First-principles data

When PaPtBe (P63/mmc) is calculated with DFT (r2SCAN), the volume per atom is 17.6 Å³/atom.
When monoclinic manganese neptunium chloride MnNpCl5 (C2/c, No. 15) is calculated with r²SCAN+U, the volume per atom is 33.4 Å³/atom.
When Y2Ni4Ge3P (P4mm) is calculated with DFT (r2SCAN), the volume per atom is 15.4 Å³/atom.
When triclinic Cs2Li2B2P4O15 (P-1, No. 2) is calculated with DFT (r2SCAN), the volume per atom is 13.8 Å³/atom.
Experiment gives CsCN3O6 (P21/c) a volume of 14.37 Å³/atom (163 K, diffraction). We ran DFT (r2SCAN) on monoclinic CsCN3O6 (P21/c, No. 14) and found that its volume per atom is 14.6 Å³/atom.
When monoclinic intermetallic Ti3Ni2Pt (P2/m, No. 10) is calculated with DFT (r2SCAN), the volume per atom is 14.1 Å³/atom.
When MnScSe3 (C2/m) is calculated with DFT (r2SCAN), the volume per atom is 23.1 Å³/atom.
When Ba3Bi2WO9 (P-3c1) is calculated with DFT (r2SCAN), the volume per atom is 16.4 Å³/atom.
We ran DFT (r2SCAN) on orthorhombic intermetallic LaIrZn3 (Cmcm, No. 63) and found that its volume per atom is 19.0 Å³/atom.
We ran DFT (r2SCAN) on monoclinic intermetallic Mg7Ag3 (C2/m, No. 12) and found that its volume per atom is 19.6 Å³/atom.
When monoclinic intermetallic Sc3ZrRu (C2/m, No. 12) is calculated with DFT (r2SCAN), the volume per atom is 21.5 Å³/atom.
When NaGaNpO5 (C2/c) is calculated with DFT (r2SCAN), the volume per atom is 14.3 Å³/atom.
We ran DFT (r2SCAN) on Ta5Cr4Al (P4/mmm) and found that its volume per atom is 15.1 Å³/atom.
We ran DFT (r2SCAN) on KCr3Se3 (P63/m) and found that its volume per atom is 23.1 Å³/atom.
When triclinic Sc(NO3)2(OH)·3H2O (P-1, No. 2) is calculated with r²SCAN+rVV10, the volume per atom is 9.4 Å³/atom.
We ran r²SCAN+rVV10 on triclinic C9H13Cl2CuN3 (P-1, No. 2) and found that its volume per atom is 9.9 Å³/atom.
When KAuThTe3 (Cmcm) is calculated with r²SCAN+rVV10, the volume per atom is 33.0 Å³/atom.
We ran DFT (r2SCAN) on Pt4InP (P4/mmm) and found that its volume per atom is 17.4 Å³/atom.
We ran r²SCAN+rVV10 on trigonal ordered Rb0.5Na0.5InI4 (P-3, No. 147) and found that its volume per atom is 43.2 Å³/atom.
In experiments on C14H8S4 (Cc), the volume is 12.58 Å³/atom (300 K, diffraction). When C14H8S4 (Cc) is calculated with r²SCAN+rVV10, the volume per atom is 11.8 Å³/atom.
We ran r²SCAN+U on triclinic V4Si4O13 (P-1, No. 2) and found that its volume per atom is 11.2 Å³/atom.
We ran DFT (r2SCAN) on orthorhombic intermetallic Zr5Ga2Sn2 (Cmce, No. 64) and found that its volume per atom is 21.7 Å³/atom.
We ran DFT (r2SCAN) on cubic zirconium ruthenium silicide Zr4Ru7Si6 (Im-3m, No. 229) and found that its volume per atom is 15.2 Å³/atom.
When orthorhombic C12H8Cl2CoN4 (Fdd2, No. 43) is calculated with r²SCAN+rVV10, the volume per atom is 11.5 Å³/atom.
We ran DFT (r2SCAN) on tetragonal intermetallic V8Zn (I4/mmm, No. 139) and found that its volume per atom is 13.5 Å³/atom.
We ran r²SCAN+U on trigonal rubidium sodium molybdenum fluoride RbNaMoF6 (P-31c, No. 163) and found that its volume per atom is 18.7 Å³/atom.
We ran DFT (r2SCAN) on tetragonal intermetallic Sr5Au4Sn (P4/mmm, No. 123) and found that its volume per atom is 28.6 Å³/atom.
When monoclinic silver copper rhodium oxide Ag3CuRh2O6 (C2/m, No. 12) is calculated with r²SCAN+U, the volume per atom is 12.4 Å³/atom.
When SrZrPt2 (P4/mmm) is calculated with DFT (r2SCAN), the volume per atom is 21.8 Å³/atom.
We ran r²SCAN+rVV10 on tetragonal BaLaO2Cl (P4mm, No. 99) and found that its volume per atom is 25.3 Å³/atom.
When tetragonal intermetallic WMo8 (I4/mmm, No. 139) is calculated with DFT (r2SCAN), the volume per atom is 15.7 Å³/atom.
When rhombohedral MgNiTi(PO4)3 (R3c, No. 161) is calculated with r²SCAN+U, the volume per atom is 11.8 Å³/atom.